DFT results

KCoO2 [Cmme], Pb substituting for Co, 1 in 8 by LDA → net spin moment of the cell 3 μB, largest spin moment on one atom 2.227 μB
Hf4Ti2C3N3 [#12] by r2SCAN (remark: doubtful: it includes the strain energy of another functional's geometry) → energy of formation -1.6 eV per atom
ordered Sn0.125Si0.875C [#6], neutral interstitial Si, supercell of 32 atoms by GFN1-xTB (tight binding) → calculated gap between filled and empty levels 0.474 eV
indium aluminum oxide (InAlO3) [#12], (0 0 1)-oriented surface, thickness t = 11.7 Å by PBE → ionization potential 6.3 eV
CrFeB2 [Pmc21], (010) surface, 4.1 Å film by PBEsol (remark: doubtful) → work function 4.7 eV
PbMgSeTe [R3m], neutral Te-on-Pb antisite, 28-atom cell, from the pure elements by PET-OMat-S (machine-learned potential) → defect formation energy 1.8 eV
ε-dititanium nitride by RPBE → volume 13 Å³ per atom [lab value: volume = 12.37 Å³/atom (diffraction)]
indium gallium aluminum phosphide (In2Ga2AlP5) [#8] by SevenNet-l3i5 (machine-learned potential) → volume 23 Å³ per atom